Simulation summary

strontium nitride bromide (Sr2NBr) (R-3m, #166) by PET-MAD-S 1.6 (machine-learned potential) → volume 24.6 Å³/atom [observed: volume 24.37 Å³/atom (diffraction)]
PbMgSe2 (R-3m, #166) by DFT (PBE) (remark: doubtful: it includes the strain energy of another functional's geometry) → ΔEf -0.85 eV/atom
TaZrC2 (P4/mmm, #123), 1:1 superlattice by rev-vdW-DF2 → polarization-averaged intraband plasma energy 6.280 eV, unscreened plasma energy in the basal plane 6.159 eV, c-axis Drude plasma frequency 6.516 eV, direction-averaged ρλ 9.970 10⁻¹⁶ Ω m², in-plane ρλ product 10.33 10⁻¹⁶ Ω m², ρ × λ parallel to the c axis 9.313 10⁻¹⁶ Ω m²
MgZnO2 (P4/mmm) by GW (G₀W₀@PBE) → calculated electronic band gap 3.36 eV [observed: Mg0.5Zn0.5O (alloy): band gap 4.5 eV (film)]
NaCl-type hafnium carbide by DFT (PBEsol) → N(E) within ~0.4 eV of EF 0.149 states/eV per atom, arithmetic mean of the Voigt and Reuss shear moduli 190.1 GPa, isotropic Young's modulus in the Voigt–Reuss–Hill (VRH) scheme 457.0 GPa, elastic stiffness c11 547.9 GPa, elastic stiffness c12 109.5 GPa, elastic stiffness c44 172.8 GPa [observed: shear modulus 179 GPa (rock salt), Young's modulus 420 GPa (rocksalt, 298 K), C11 500 GPa, C12 114 GPa (B1 NaCl, 298 K), C44 180 GPa (B1 NaCl, 298 K)]
greenockite (cadmium sulfide) by DFT (PBEsol) → cell parameter a 4.130 Å, c-axis lattice parameter 6.721 Å, density 4.833 g/cc, average nearest-neighbor distance ⟨dNN⟩ 2.525 Å, minimum first-shell distance around Cd 2.525 Å, largest Cd–ligand distance in the first coordination shell 2.530 Å [observed: a = 4.136, c = 6.714 Å, density 4.82 g/cm³ (hexagonal, 298 K)]
O3-RhNaO2, biaxially strained by -4.5% in the (0001) plane by WC → E_strain 42.87 meV atom⁻¹, mean in-plane normal stress in the tension-positive convention -14.27 GPa
CsCl-type HgLi by DFT (PBE) → B0 32 GPa
MoTa2N3 (P-6m2, #187) by PET-MAD-S 1.6 (machine-learned potential) → ΔEf -1.01 eV/atom
lithium tantalate (LiTaO3) (P6322, #182) by DFT (PBEsol) → Debye characteristic temperature from elastic data 594.6 K [observed: LiTaO3 (R3c): Debye temperature 452 K (diffraction, tantalum-rich crystal, X-ray Debye-Waller factor)]
Ti2CGe MAX phase (P63/mmc), at 3 GPa by DFT (r2SCAN) → N(E) within ~0.2 eV of EF 0.385 states/eV per atom
B2 cobalt aluminide, +2.25% [110] uniaxial strain, lateral dimensions fixed by DFT (PBE) → wavenumber of the lowest-lying optical phonon at the Brillouin zone centre (negative if imaginary) 300.8 cm-1
SnPb2SSe2 (I4mm, #107) by DFT (PBEsol) (remark: without LO-TO splitting) → ω_max(Γ) 156 cm-1
GaInN2 (R3m, #160) by GW (G₀W₀@PBEsol) → calculated electronic band gap 0.87 eV [observed: In0.5Ga0.5N (alloy, wurtzite, P63mc): band gap 1.75 eV (film, 295 K, optical absorption)]
zinc-blende ZnSe (F-43m), +2% biaxial strain in the (111) plane, other dimensions held by PET-OMat-S+D3(BJ) (machine-learned potential) (remark: without LO-TO splitting) → ω_max(Γ) 198 cm-1 [observed: unstrained ZnSe (zincblende, F-43m): highest zone-centre phonon 207 cm⁻¹ (Raman scattering)]
AlTi2C MAX phase (P63/mmc, #194), +3% biaxial strain parallel to (0001), zero out-of-plane strain by DFT (PBEsol) → phonon-limited basal-plane resistivity at 300 K 9.951 micro-ohm cm, c-axis ρe-ph at 300 K 40.60 micro-ohm cm, e-ph coupling constant 0.163, 300 K electron mean free path 14.20 nm [observed: unstrained AlTi2C (P63/mmc): resistivity 22.7 μΩ cm (ceramic)]